At the r²SCAN level, MgS (space group R3m) shows a volume of 22.6 Å³ per atom. Measurements on MgS (Fm-3m) find a volume of 17.61 Å³/atom (diffraction).